Computed values

[TPSS] intermetallic Co2NiPd (space group Pmm2, no. 25): atomic volume = 11.8 Å^3/atom
[PBEsol] Ge2SnSi3C6 (space group P1, no. 1): atomic volume = 12.1 Å^3/atom
[r²SCAN] NbPtCu4 (space group F-43m): atomic volume = 12.9 Å^3/atom
[MACE-MPA-0 (machine-learned potential)] Sc5Sb2As2S (space group Imm2, no. 44): atomic volume = 22.1 Å^3/atom
[MACE-MPA-0 (machine-learned potential)] ScMnSi (scandium manganese silicide) (space group P4/nmm, no. 129): atomic volume = 16.1 Å^3/atom
[PET-OMat-S (machine-learned potential)] MgCdGe (magnesium cadmium germanide) (space group F-43m, no. 216): atomic volume = 22.8 Å^3/atom
[HSE06] LaCo2GeN (space group Cmcm, no. 63) (remark: doubtful: the cell isn't fully relaxed): atomic volume = 15.2 Å^3/atom
[SevenNet-0+D3(BJ) (machine-learned potential)] In3TeF7 (space group Cm, no. 8): atomic volume = 23.2 Å^3/atom
[EAM (force field)] intermetallic MoWPt6Cu4 (space group I4/mmm, no. 139): atomic volume = 14.0 Å^3/atom
[r²SCAN] SrMg6La5 (space group Immm): atomic volume = 32.2 Å^3/atom
[PBEsol] Sc3NiAl3Si2 (scandium nickel aluminum silicide) (space group P-62m, no. 189): atomic volume = 16.2 Å^3/atom
[PBEsol] intermetallic TiRh (space group Cmcm, no. 63): atomic volume = 14.8 Å^3/atom; vs measured: TiRh (P4/mmm): volume = 14.95 Å³/atom (diffraction)
[r²SCAN] MgPb7SeS7 (space group Cm, no. 8): atomic volume = 26.0 Å^3/atom
[PBEsol] MgAsP (space group Pna21, no. 33): atomic volume = 25.0 Å^3/atom
[r²SCAN] BiYO3 (bismuth yttrium oxide) (space group Pna21, no. 33): atomic volume = 15.4 Å^3/atom
[r2SCAN+D3(BJ)-ATM] intermetallic LaIr2Al3 (space group Cmcm, no. 63): atomic volume = 18.3 Å^3/atom
[PET-OMAD-S (machine-learned potential)] intermetallic Zr4TiIn5 (space group P4/mmm, no. 123): atomic volume = 20.6 Å^3/atom
[r²SCAN] intermetallic Ta4Mo3 (space group R-3m, no. 166): atomic volume = 16.9 Å^3/atom
[SevenNet-0 (machine-learned potential)] Mg3Se2Te (space group Cm, no. 8): atomic volume = 29.2 Å^3/atom
[PBEsol] intermetallic NbRhPt3 (space group Cmcm, no. 63): atomic volume = 15.0 Å^3/atom
[PBEsol] TaW2Mo8 (space group C2/m): atomic volume = 15.6 Å^3/atom
[PET-OMat-S (machine-learned potential)] LaPdGeN (space group P4/nmm): atomic volume = 17.8 Å^3/atom
[MACE-MPA-0 (machine-learned potential)] LaYO2 (lanthanum yttrium oxide) (space group R-3m, no. 166): atomic volume = 21.2 Å^3/atom
[MACE-MPA-0 (machine-learned potential)] BaSrSn2Zn2Sb4 (space group Cm, no. 8): atomic volume = 30.8 Å^3/atom